DFT results

B1 NaF, on the r2SCAN structure
functional: mBJ
calculated least direct gap: 11.25 eV
observed: band gap 11.6 eV (NaCl structure)

spodumene (AlLiSi2O6)
functional: DFT-r2SCAN
calculated least direct gap: 6.56 eV

ZnMn2As2 [P-3m1, #164], on the r2SCAN structure
functional: PBEsol-1/2
calculated least direct gap: 0.75 eV

YbCl2 [Pbca, #61]
functional: DFT-r2SCAN
calculated least direct gap: 1.26 eV

defect chalcopyrite ZnGa2Se4 [I-4], on the r2SCAN structure
functional: HISS
calculated least direct gap: 2.92 eV
observed: band gap 2.2 eV (defect chalcopyrite, 298 K, approximate)

perovskite InLaO3
functional: HSEsol
calculated least direct gap: 4.43 eV

InSb2S4Cl [C2/m], on the r2SCAN+rVV10 structure
functional: DD-r2SCANH with spin-orbit coupling
calculated least direct gap: 2.32 eV
observed: band gap 1.8 eV (UV-vis diffuse reflectance)

YNaTe4O10 [P42/nbc, #133], on the r2SCAN structure
functional: DD-RSH-CAM with spin-orbit coupling
calculated least direct gap: 5.85 eV

Hg3Cs2S4 [Ibam, #72]
functional: PBE0
calculated least direct gap: 3.50 eV
observed: optical gap 2.8 eV (roughly, at an unstated temperature)

tetragonal TiPbO3 [P4mm, #99], on the r2SCAN structure
functional: DFT-HSE06
calculated least direct gap: 3.98 eV

RbSb [P212121, #19]
functional: r2SCAN0
calculated least direct gap: 1.89 eV
observed: band gap 0.88 eV

rock-salt CoO [Fm-3m, #225]
functional: r2SCAN0
calculated least direct gap: 5.78 eV

Cs3As [P63cm, #185], on the r2SCAN+rVV10 structure
functional: HISS
calculated least direct gap: 0.86 eV

Cr2N [P-31m]
functional: r2SCAN0
calculated least direct gap: 0.84 eV

chalcopyrite LiGaTe2 [I-42d], on the r2SCAN+rVV10 structure
functional: DD-r2SCANH with spin-orbit coupling
calculated least direct gap: 2.75 eV
observed: band gap 2.31 eV (chalcopyrite)

sursassite (Mn2Al3Si3O14H3)
functional: rVV10
calculated least direct gap: 2.20 eV

zircon VGdO4
functional: r2SCAN0
calculated least direct gap: 5.72 eV

HgIn2Te4 [I-42m]
functional: AM05
calculated least direct gap: 0.46 eV
observed: band gap 0.9 eV (defect stannite, single crystal, 300 K, direct, E perpendicular to c, electroreflectance)

double perovskite NbAlSr2O6
functional: DFT (LDA)
calculated least direct gap: 3.08 eV

chalcopyrite MgSiP2 [I-42d], on the r2SCAN structure
functional: CAM-B3LYP
calculated least direct gap: 4.77 eV
observed: band gap 2.34 eV (chalcopyrite, UV-vis-NIR transmittance)

monazite LaPO4, on the r2SCAN structure
functional: CAM-B3LYP
calculated least direct gap: 11.00 eV
observed: band gap 8.7 eV

skutterudite Ru4CeP12
functional: vdW-DF-cx
calculated least direct gap: 0.17 eV
observed: band gap 0.08 eV (filled skutterudite, NMR)

MgBr2 [P-3m1]
functional: B3LYP
remark: it relaxed far from the starting structure
calculated least direct gap: 6.21 eV
observed: band gap 8.2 eV

chalcopyrite AlCuSe2
functional: vdW-DF3-opt2
calculated least direct gap: 0.89 eV
observed: band gap 2.71 eV (chalcopyrite)

Al2BeO4 [Pnma, #62]
functional: r2SCANh
calculated least direct gap: 8.38 eV
observed: band gap 9.0 eV (single crystal, 300 K, estimate from VUV reflection and luminescence excitation spectra)

Ba2V4Te3O18 [C2/c]
functional: B3LYP
remark: it relaxed far from the starting structure
calculated least direct gap: 4.74 eV

TlBiS2 [R-3m]
functional: optB88-vdW
calculated least direct gap: 0.44 eV
observed: band gap 0.4 eV

SiB6 [Pm-3m, #221]
functional: B3LYP
calculated least direct gap: 1.77 eV
observed: SiB6 (Pnnm): band gap 0.5 eV (approximate)

CdCl2-type NiCl2
functional: DFT-HSE06
calculated least direct gap: 4.36 eV
observed: band gap 4.7 eV

TaTl3S4 [I-43m, #217], on the r2SCAN+rVV10 structure
functional: LC-ωPBE
calculated least direct gap: 7.68 eV
observed: optical gap 2.6 eV (optical transmittance edge)

paramelaconite (Cu4O3)
functional: PBE0
calculated least direct gap: 3.25 eV
observed: Cu4O3 (tetragonal paramelaconite, I41/amd): smallest direct gap 1.65 eV (film, UV-vis transmittance and reflectance)

OsO4 [C2/c, #15]
functional: vdW-DF3-opt2
calculated least direct gap: 3.31 eV